GGA-PBEsol predicts that a neutral O vacancy (next to 2 Sb and 1 Zn) in ZnSb2O4 [P42/mbc] (28-atom cell) has a computed maximum bandgap in the neighbourhood of the Fermi energy of 1.129 eV and a computed ε(lowest unoccupied) − ε(highest occupied) of 1.129 eV.

r²SCAN gives Cd substituting for Zn (next to 1 S and 3 Se) in Zn2SSe [P3m1] (1 in 18) (remark: doubtful) a substitution energy of 0.52 eV.

GGA-PBEsol predicts that a neutral Ag-on-Tc antisite in AgTcO4 [I41/a] (24-atom cell, from the pure elements) (remark: doubtful: it includes the strain energy of another functional's geometry) has a formation enthalpy of 10.12 eV.

LDA gives the (11-20) surface of AlB3P2As2 [R3m] (5.1 Å film) a work function φ of 5.59 eV.

rSCAN predicts that the (100) surface of Ga3Al2AsSb4 [Imm2] (8.6 Å film) has an E_vac − E_VBM of 4.96 eV.

PET-MAD-S 1.6 (machine-learned potential) gives tetragonal scheelite BiO4V(001) (11.8 Å film) an E_surf of 0.42 J m⁻².

mBJ predicts that O8Ta2Zn3 [#15] has a computed maximum bandgap in the neighbourhood of the Fermi energy of 5.262 eV and a computed ε(lowest unoccupied) − ε(highest occupied) of 5.262 eV. When it is measured, the band gap is 4.5 eV (powder, UV-Vis diffuse reflectance).

GGA-PBEsol predicts that the (11-20) surface of CdNiSe2 [R3m] (8.2 Å film) (remark: doubtful: it includes the strain energy of another functional's geometry) has an E_surf of 0.29 J m⁻².